Simulation summary

## rhombohedral TiBaO3, at 4 GPa
PBE results
density: 5.939 g/cm³
mean distance to the nearest neighbour: 2.065 Å
shortest distance from Ti to another atom: 1.885 Å
observed: TiBaO3 (P4mm) at ambient pressure: density 6.1 g/cm³ (filler, printed as specific gravity)

## As8Te9 (space group R-3m), -1.5% biaxial strain in the (0001) plane, other dimensions held
PBE+D4 results
computed band gap: 0.00 eV

## ZnHgS2 (space group P3m1)
PBEsol results
remark: without LO-TO splitting
highest zone-center phonon frequency: 325 cm-1

## ZnNSe3 (space group C2/m)
PBE+D3(BJ) results
computed band gap: 0.00 eV

## Zr4HfC2N3 (space group R-3m), +3.6% uniaxial strain along [0001]
r2SCAN+rVV10 results
density of states within about 0.2 eV of the Fermi level: 0.255 states/eV per atom

## Cd5Li2 (space group P4/mbm)
r2SCAN results
remark: doubtful
density of states within about 0.4 eV of the Fermi level: 0.302 states/eV per atom

## HfSeTe (space group P2/m), +2.4% uniaxial strain along [100], other dimensions held
LDA results
computed band gap: 0.00 eV

## GaIn3Se4 (space group Cm), +2.4% uniaxial strain along [010]
PBE+D3(BJ) results
longest distance from Se to its first shell of neighbours: 2.679 Å
mean transverse strain: -0.673 %

## reidite (ZrSiO4) (space group I4_1/a)
PBE results
lattice constant a: 4.772 Å
lattice constant c: 10.62 Å
density: 5.035 g/cm³
mean distance to the nearest neighbour: 1.748 Å
observed: a = 4.738, c = 10.506 Å, density 5.16 g/cm³ (reidite, scheelite type)

## Al3ScO6 (space group P-3m1), -3% biaxial strain in the (0001) plane
HSE06 results
computed smallest direct gap: 6.464 eV

## B5P3As2 (space group R3m)
LDA results
mean electron effective mass: 0.32 m_e

## PbSi3CGe3 (space group R3m)
PET-OMat-S (machine-learned potential) results
volume: 20.6 Å³/atom

## Fe2CaS4 (space group I4_1/amd), at 9 GPa
HSEsol results
net magnetic moment: 0.00 μB/atom

## CuIr (space group R-3m)
PET-OMAD-S (machine-learned potential) results
bulk modulus: 259 GPa

## SD-Li2PNO2, +1% biaxial strain in the (010) plane
SevenNet-0 (machine-learned potential) results
volume: 10.0 Å³/atom

## YbSi (space group Cmcm), +2% biaxial strain in the (100) plane
r2SCAN results
remark: doubtful
mean Fermi velocity: 4.276 10⁵ m/s

## Nb (space group Im-3m)
MEAM (force field) results
volume: 18.0 Å³/atom
observed: volume 18.07 Å³/atom (diffraction)

## AgCuAu (space group I4mm)
LAK results
volume: 16.9 Å³/atom

## PdCoGaAl (space group P4mm), at 4 GPa
PBEsol results
net magnetic moment: 0.11 μB/atom

## Sn4Ge3Si3 (space group R3m)
PBE results
bulk modulus: 50 GPa

## TaHf (space group Cmmm)
MACE-MPA-0 (machine-learned potential) results
remark: doubtful: it relaxed to a cell whose proportions differ from the given one's by over 8%
formation energy: 0.15 eV/atom

## Al6AsSb5 (space group P3m1)
SevenNet-0 (machine-learned potential) results
shear modulus (Hill average): 19.06 GPa
Young's modulus (Hill average): 50.91 GPa
elastic constant C11: 78.18 GPa
elastic constant C12: 38.26 GPa
elastic constant C13: 36.77 GPa
elastic constant C33: 84.55 GPa

## Ti3Mo2N5 (space group R-3m)
PBE results
density of states within about 0.2 eV of the Fermi level: 0.496 states/eV per atom

## WMoS3Se (space group P3m1), -1% biaxial strain in the (0001) plane
MACE-MPA-0+D3(BJ) (machine-learned potential) results
energy relative to the unstrained cell: 3.481 meV/atom
mean in-plane stress, positive in tension: -3.091 GPa